First-principles data

Crystal & Space group & Case & Theory & Remark & Mean atomic volume [Å³/atom] & experimental value \\
\hline
AgIn$_4$AuSn$_4$ & C2, No. 5 & +0.8% biaxial strain in the (010) plane & PET-OMat-S (machine-learned potential) & - & 26.2 & - \\
HfMoTi2O8 & P2 & - & PET-OMat-S (machine-learned potential) & - & 12.8 & - \\
GdLaRu$_4$Si$_4$ & Cmmm, No. 65 & - & PBEsol & - & 16.9 & - \\
MgSnSSe & P-6m2 & at 4.5 GPa & rev-vdW-DF2 & - & 26.7 & - \\
InGaAlP$_3$ & P3m1, No. 156 & +2% biaxial strain in the (0001) plane & PET-OMat-S (machine-learned potential) & - & 23.3 & - \\
ordered Mg$_{0.25}$Zn$_{0.75}$O & Amm2, No. 38 & - & PBE+D3(BJ) & - & 12.6 & - \\
InCuGa2O4 & P-6m2 & +1.6% biaxial strain in the (10-10) plane & MACE-MPA-0+D3(BJ) (machine-learned potential) & - & 12.4 & - \\
Nb$_3$MoN$_4$ & P$\bar{6}$m2, No. 187 & - & PET-OMat-S (machine-learned potential) & - & 10.9 & - \\
ordered TaW$_{0.5}$Mo$_{0.5}$P$_2$ & Pm, No. 6 & - & PBE & - & 15.5 & - \\
HfZrO4 & Pmmn & - & rev-vdW-DF2 & - & 11.1 & - \\
ordered In$_{0.5}$Ga$_{0.25}$Al$_{0.25}$N & I$\bar{4}$, No. 82 & - & PBEsol & - & 13.0 & - \\
ReSTe & P$\bar{3}$m1, No. 164 & - & optB88-vdW & - & 21.8 & ReSTe (F-43m): volume 21.19 Å³/atom (diffraction) \\
BiSbSeTe$_2$ & R3m, No. 160 & +2.4% uniaxial strain along [0001] & PBE+D3(BJ) & - & 30.9 & - \\
La$_4$Y$_2$O$_9$ & C2/m, No. 12 & +3% biaxial strain in the (001) plane & MACE-MPA-0 (machine-learned potential) & - & 16.0 & - \\
Ag$_4$TeO$_5$ & P$\bar{1}$, No. 2 & - & PBEsol & - & 13.8 & - \\
ordered PbHf$_{0.5}$Zr$_{0.5}$O$_3$ & R3m, No. 160 & at 6 GPa & PET-OMAD-S (machine-learned potential) & - & 13.7 & - \\
ScHfCo$_2$ & Pm$\bar{3}$m, No. 221 & - & PET-OMat-S (machine-learned potential) & - & 15.6 & - \\
MgMnTe$_2$ & Cm, No. 8 & - & PBEsol & - & 31.3 & - \\
ZrO2 & P42/nmc & +1% uniaxial strain along [110] & rigid-ion Morse (force field) & doubtful & 11.1 & unstrained ZrO2 (P42/nmc): volume 11.16 Å³/atom (diffraction) \\
LiC & P$\bar{6}$m2, No. 187 & - & PBE & - & 8.3 & LiC (Immm): volume 11.99 Å³/atom (diffraction) \\
MnFeCo$_3$Ni$_3$ & P$\bar{4}$m2, No. 115 & +2.4% biaxial strain in the (001) plane & PBEsol & - & 10.8 & - \\
CaAg5 & P6/mmm & - & PBEsol & - & 20.1 & - \\
TaNbAl6 & Cmmm & - & WC & - & 15.7 & - \\
CdZnO2 & P-4m2 & +1% biaxial strain in the (100) plane & PBE & - & 14.7 & - \\
TeSe & P4/mmm, No. 123 & -1.5% uniaxial strain along [110] & PBEsol & - & 26.1 & - \\
MgCd$_2$ & C2/m, No. 12 & - & MACE-MPA-0 (machine-learned potential) & - & 21.9 & - \\
NiAs-type MnSb & P63/mmc & - & PBE & - & 20.2 & volume 21.26 Å³/atom (diffraction) \\
ordered Ta$_{0.75}$Nb$_{0.25}$C & Cmmm, No. 65 & +3% uniaxial strain along [001] & PBE & - & 11.4 & - \\
mercury(II) telluride & F$\bar{4}$3m, No. 216 & - & r2SCAN+SOC & - & 35.4 & volume 33.85 Å³/atom (diffraction) \\
CoPt3Ni2 & C2/m & -0.75% biaxial strain in the (001) plane & PBEsol & - & 12.9 & - \\
As$_3$SbSeTe$_5$ & Cm, No. 8 & - & PBEsol & - & 27.4 & - \\
TiAlCu2 & P4mm & - & MACE-MPA-0 (machine-learned potential) & - & 14.0 & TiAlCu2 (Fm-3m): volume 13.66 Å³/atom (diffraction) \\